Computed values

1. As5 Cu4 Y2 in I4/mmm: PBEsol density of states N(E) averaged over approximately EF ± 0.4 eV 0.302 states/eV per atom
2. Ca1 Cu2 Se3 Si1 Te1 in Ama2: r²SCAN me* 0.21 m₀
3. Cd5 Sc4 Zr1 in P4/mmm: rev-vdW-DF2 (remark: doubtful: it includes the strain energy of another functional's geometry) formation energy from the elements -0.3 eV/atom
4. Hg1 Mg4 Se1 Te4 in Cm, pressurized to 4.5 GPa: HSE06 volume 29 Å³/atom
5. Ba3 Ir1 O6 in C2/m: HSE06 net spin moment 0.3 μB/atom
6. Ga4 In2 S5 Se1 in Cm, strained +1.8% in shear between [010] and [100]: r²SCAN+D3(BJ) mh* (harmonic average over directions) 0.402 m₀, elastic strain energy 0.411 meV per atom, shear stress 0.306 GPa
7. C3 Hf1 Nb2 W1 in R3m, pressurized to 1.5 GPa: SOGGA11 volume 13 Å³/atom
8. Al2 As1 Ga1 P2 in Imm2: r²SCAN volume 21 Å³/atom
9. Ru4 Ti5 W1 in P4/mmm: PBEsol density of states N(E) averaged over approximately EF ± 0.2 eV 0.466 states/eV per atom
10. Ag1 Hg2 In1 Se4 in C2: r²SCAN density 6.757 g/cm^3, average nearest-neighbour interatomic distance 2.636 angstrom
11. Ba1 Bi1 Pt2 Sb1 in P2₁/m: PBEsol formation energy from the elements -0.7 eV/atom
12. Co1 Cu1 in Cmmm, pressurized to 2 GPa: MEAM (force field) enthalpy difference with respect to the P3m1 structure 154.0 meV per atom
13. As3 K1 Mn4 in P4/mmm: PBEsol density of states N(E) averaged over approximately EF ± 0.2 eV 0.577 states/eV per atom, spin polarization near the Fermi level -17.27 %, largest local magnetic moment (spin contribution) 2.165 Bohr magnetons
14. Ta2NbSiC4 in P3m1: PET-OMat-S (machine-learned potential) shear modulus (VRH average) 60.91 GPa, Young's modulus (Voigt–Reuss–Hill average) 165.3 GPa, elastic tensor component C11 289.0 GPa, elastic tensor component C12 118.2 GPa, elastic tensor component C13 157.2 GPa, elastic tensor component C33 302.9 GPa
15. As1 Bi1 Te3 in P2₁/m: PBEsol me* 0.16 m₀
16. C1 S2 in P4₂/mnm, pressurized to 2 GPa: LDA volume 19 Å³/atom
17. SrBi2O6 in P-31m, +3% uniaxial strain along [11-20], other dimensions held: GW (G₀W₀@r²SCAN) calculated bandgap 2.6 eV [lab value: unstrained SrBi2O6 (P-31m): optical gap 1.93 eV (diffuse reflectance)]
18. NbPdSi in Pnma: HSE06 density of states N(E) averaged over approximately EF ± 0.4 eV 0.421 states/eV per atom
19. Co1 In2 Mg2 Pd1 Zr2 in P4̄m2: r²SCAN density of states N(E) averaged over approximately EF ± 0.2 eV 0.387 states/eV per atom
20. Ir2BiAsS2 in P21: DD-RSH-CAM calculated smallest direct gap 1.815 eV
21. Ca1 Ga1 Sn4 in Immm: PET-OMat-S (machine-learned potential) shear modulus (VRH average) 15.02 GPa, Young's modulus (Voigt–Reuss–Hill average) 40.07 GPa, νH 0.334, vL (polycrystal) 3.185 km/s, vt (polycrystal) 1.589 km/s, θD from elastic constants 176.5 K
22. As2 Cu1 In3 S2 in P4̄m2: HSE06 calculated bandgap 0.7 eV
23. C2 Si1 Zr1 in P3m1: PBEsol formation energy from the elements 0.0 eV/atom
24. Al1 Ga1 Mg6 Pd2 in Pmm2, uniaxial strain ∥ [010]: +0.5%: vdW-DF-cx calculated bandgap 0.0 eV
25. Br4 C1 N2 S3 in Pna2₁: HSE06+D3(BJ) (remark: doubtful) mh* (harmonic average over directions) 2.741 m₀
26. V3GaC in Pm-3m: PBEsol net spin moment 0.3 μB/atom
27. Cl1 K1: WC volume 31 Å³/atom [lab value: volume 31.08 Å³/atom (298 K, diffraction)]
28. Co1 Pt1 Si2 Ti2 in R3m: PBEsol density of states N(E) averaged over approximately EF ± 0.2 eV 0.652 states/eV per atom, shear modulus (VRH average) 28.45 GPa, Young's modulus (Voigt–Reuss–Hill average) 80.66 GPa, elastic tensor component C11 229.5 GPa, elastic tensor component C12 129.9 GPa, elastic tensor component C13 129.6 GPa
29. Ag2 Cd2 Ga1 In1 in Pm, (001)-plane biaxial strain: +3.6%, cell clamped out of plane: r²SCAN calculated bandgap 0.0 eV
30. CaB2GeO6 in R-3: r²SCAN calculated bandgap 5.5 eV
31. Ru6 Si5 Ti1 in Cmmm: MACE-MPA-0 (machine-learned potential) shear modulus (VRH average) 129.7 GPa, Young's modulus (Voigt–Reuss–Hill average) 340.4 GPa, νH 0.312, vL (polycrystal) 7.458 km/s, vt (polycrystal) 3.897 km/s, θD from elastic constants 553.8 K
32. Cr1 Pd2 in P2₁/m, (001) plane strained biaxially by -2.4%: r²SCAN net spin moment 0.0 μB/atom